Simulation summary

* Os₂N (P6₃/mmc, hexagonal): HSEsol calculated E_g 0.00 eV
* LiO8 (C2): HSEsol calculated E_g 0.00 eV
* MoCo₃ (P6₃/mmc, hexagonal), constrained to the MoRh₃ lattice: HSE12s calculated E_g 0.00 eV
* Ti₄CuInN₂ (P6̄m2, hexagonal): HSE06 calculated E_g 0.00 eV
* hexagonal tungsten monocarbide (P6̄m2, hexagonal), -3% biaxial strain parallel to (112̄0): PBEsol calculated E_g 0.00 eV [measured: unstrained WC (P-6m2): band gap 0 eV (a metal, no gap)]
* Au₂Cu₃ (I4/mmm, tetragonal), at a pressure of 12 GPa: HSE06 calculated E_g 0.00 eV
* BaPdBiO₆ (P312, trigonal), constrained to the BaPdSbO₆ lattice: HSE06 calculated E_g 0.00 eV
* MgY₂HfO₆ (R3̄, rhombohedral), constrained to the MgLa₂HfO₆ lattice: HSE06 calculated E_g 5.75 eV
* ScHBr₂ (P6₃/mmc, hexagonal): rVV10 calculated E_g 2.41 eV
* SrYSi4 (I-4m2), on the lattice of SrYAl4: HSE06 calculated E_g 0.00 eV
* AgPbBi (C2/m): HSE06 calculated E_g 0.00 eV
* Mg₂Cd₂STe₃ (Cm, monoclinic), -2.4% biaxial strain parallel to (001): PBEsol calculated E_g 1.14 eV
* Mg3CdTe4 (P-4m2): PBE0-1/3 calculated E_g 3.92 eV [measured: Mg3CdTe4 (alloy, F-43m): band gap 2.8 eV (film)]
* LiTiRhSn (F-43m): HSE06 calculated E_g 1.64 eV
* Sr₂AgAuO₄ (C2/m, monoclinic): DD-RSH-CAM calculated E_g 2.24 eV
* Ga2AlP3 (I-4m2), at 4.5 GPa: M08-HX calculated E_g 3.96 eV
* KPrS2 (R-3m): HSE06 (remark: doubtful) calculated E_g 2.54 eV
* tungsten(III) fluoride (WF₃) (C2/m, monoclinic), +2.4% biaxial strain parallel to (001): HSE06 calculated E_g 1.11 eV
* Cd₄BeTe₅ (R3m, rhombohedral): LDA calculated E_g 0.65 eV
* LiIrS₂ (P3̄m1, trigonal): PBEsol calculated E_g 1.06 eV
* SiSe2 (Ibam), at 4 GPa: HSE06+D3 calculated E_g 2.19 eV [measured: SiSe2 (phase not stated) at ambient pressure: band gap 2.4 eV]
* BaIr₂Cu (R3m, rhombohedral): vdW-DF-C09 calculated E_g 0.00 eV
* Rb₂SnCl₂I₄ (C2/m, monoclinic): DD-r2SCANH calculated E_g 2.62 eV
* In₂Ga₂P₃As (Fmm2, orthorhombic): PBEsol calculated E_g 0.60 eV
* YHfCu (P4/nmm, tetragonal): r2SCAN+D3(BJ) calculated E_g 0.00 eV
* V6B3C (Amm2), on the lattice of Mo6B3C: r2SCAN calculated E_g 0.00 eV
* CuAg₃Ge₂Se₂Te₄ (P1, triclinic): HSE06 calculated E_g 0.54 eV
* YAu4CuGa2 (P4/mmm): HSE06 calculated E_g 0.00 eV
* TaNbWAg₃ (Pm, monoclinic): HSE12 calculated E_g 0.00 eV
* BaAg₂S₂ (I4₁/amd, tetragonal): HSE06 calculated E_g 3.11 eV
* ZrSiC2 (P63mc), -2.25% biaxial strain in the (0001) plane: PBEsol calculated E_g 0.68 eV
* Mg2Y3Lu (P4/mmm): HSE06 calculated E_g 0.00 eV